Compound	Space group	System	Functional	Remark	Result	observed
Mg3Ga2SnO8	Cm	neutral V(O) (site 2 of 8), 28-site supercell	optB88-vdW	-	calculated largest energy gap near the Fermi level 1.203 eV; calculated ε(lowest unoccupied) − ε(highest occupied) 1.203 eV	-
CuHg2GaSe4	I-42m	Cd(Hg), 1/8 substitution	DFT-HSE06	-	calculated largest energy gap near the Fermi level 0.566 eV; calculated ε(lowest unoccupied) − ε(highest occupied) 0.566 eV	-
Ba4PtO6	R-3c	neutral V(O), 44-site supercell	evGW@r2SCAN	-	calculated largest energy gap near the Fermi level 3.040 eV; calculated ε(lowest unoccupied) − ε(highest occupied) 3.040 eV	-
titanite-type CaGe2O5	C2/c	Bi(Ge) (4-fold site), 1/8 substitution	DFT-r2SCAN	-	calculated largest energy gap near the Fermi level 1.143 eV; calculated ε(lowest unoccupied) − ε(highest occupied) 0.035 eV	-
ordered Ga0.375Al0.625As0.375Sb0.625	Cm	Ge(As) (site 1 of 3), 1/9 substitution	DFT-HSE06	-	calculated largest energy gap near the Fermi level 0.772 eV; calculated ε(lowest unoccupied) − ε(highest occupied) 0.000 eV	-
LiCaAlN2	P21/c	-	DFT-HSE06	-	calculated largest energy gap near the Fermi level 4.024 eV; calculated ε(lowest unoccupied) − ε(highest occupied) 4.024 eV	-
In2PbCl2Br2	P-1	Sn substituting for Pb, 1 in 5	DD-RSH-CAM	-	calculated largest energy gap near the Fermi level 2.961 eV; calculated ε(lowest unoccupied) − ε(highest occupied) 2.961 eV	-
CaOF	C2/m	Cl(O), 1/8 substitution	DFT-HSE06	-	calculated largest energy gap near the Fermi level 3.193 eV; calculated ε(lowest unoccupied) − ε(highest occupied) 3.193 eV; net μ_spin per cell 1 μB; largest atomic spin magnetic moment 0.776 μB	-
triclinic BiTaO4	-	Cd(Bi) (site 1 of 2), 1/4 substitution	TASK	-	calculated largest energy gap near the Fermi level 3.343 eV; calculated ε(lowest unoccupied) − ε(highest occupied) 0.213 eV	undoped BiTaO4 (P-1): band gap 3.06 eV (powder, UV-vis diffuse reflectance)
Mg2Pb5S4Se3	Cm	P(Se) (site 2 of 3), 1/9 substitution	DFT-HSE06	-	calculated largest energy gap near the Fermi level 0.621 eV; calculated ε(lowest unoccupied) − ε(highest occupied) 0.000 eV	-
Bi2Ge3O9	P63/m	As(O) (next to 1 Ge), 1/18 substitution	DFT-PBEsol	doubtful	calculated largest energy gap near the Fermi level 1.377 eV	-
Ga4Al3P3Sb4	Cm	Ge(P) (site 1 of 3), 1/9 substitution	DFT-HSE06	-	calculated largest energy gap near the Fermi level 0.300 eV; calculated ε(lowest unoccupied) − ε(highest occupied) 0.000 eV	-
Cu2CdGeS2Te2	Fmm2	neutral Ge(Te), 32-site supercell	r2SCAN0	-	calculated largest energy gap near the Fermi level 1.266 eV; calculated ε(lowest unoccupied) − ε(highest occupied) 1.266 eV	-
MgCd4Zn3S8	Pm	Hg substituting for Cd (site 3 of 4), 1 in 8	rMS-RPBEl	-	calculated largest energy gap near the Fermi level 1.586 eV; calculated ε(lowest unoccupied) − ε(highest occupied) 1.586 eV	-
cubic SnO2	Pa-3	-	DFT-HSE06	-	calculated largest energy gap near the Fermi level 2.658 eV; calculated ε(lowest unoccupied) − ε(highest occupied) 2.658 eV	SnO2 (rutile, P42/mnm): band gap 3.8 eV (powder, UV-vis-NIR diffuse reflectance)
WMo2Te6	P-6m2	neutral V(Te) (site 1 of 3), 36-site supercell	DFT-HSE06	-	calculated largest energy gap near the Fermi level 0.525 eV; calculated ε(lowest unoccupied) − ε(highest occupied) 0.525 eV	-
LiAuS2	C2/m	-	DFT-HSE06	-	calculated largest energy gap near the Fermi level 0.700 eV; calculated ε(lowest unoccupied) − ε(highest occupied) 0.368 eV	-
RuCd2C6N6	P-31m	As(N), dopant: As, 5.56%	r2SCAN50	-	calculated largest energy gap near the Fermi level 5.972 eV; calculated ε(lowest unoccupied) − ε(highest occupied) 5.972 eV	-
Bi3AsS6	Cmc21	Sb(Bi) (site 1 of 2), dopant: Sb, 16.7%	DSH	doubtful: the cells may differ in a second way, such as a distortion that only some of them made, so their differences needn't come from the stated change	calculated largest energy gap near the Fermi level 2.013 eV; calculated ε(lowest unoccupied) − ε(highest occupied) 2.013 eV	-
NiGaAlO4	Imma	-	GW (G0W0@r2SCAN)	not the ground state	calculated largest energy gap near the Fermi level 3.812 eV; calculated ε(lowest unoccupied) − ε(highest occupied) 3.812 eV	-
HCoOCl	P63mc	-	r2SCAN+rVV10	-	calculated largest energy gap near the Fermi level 1.738 eV; calculated ε(lowest unoccupied) − ε(highest occupied) 1.738 eV	-
Mg3In2SnO8	Cm	-	DFT-HSE06	-	calculated largest energy gap near the Fermi level 3.080 eV; calculated ε(lowest unoccupied) − ε(highest occupied) 3.080 eV	-
SrLaAgS2Te	Cmcm	-	DFT-HSE06	-	calculated largest energy gap near the Fermi level 1.809 eV; calculated ε(lowest unoccupied) − ε(highest occupied) 1.809 eV	-
ordered Ga0.25Al0.75P0.75As0.25	Amm2	neutral Ga(Al) (next to 1 As and 3 P), 32-site supercell	DFT-HSE06	-	calculated largest energy gap near the Fermi level 1.963 eV; calculated ε(lowest unoccupied) − ε(highest occupied) 1.963 eV	-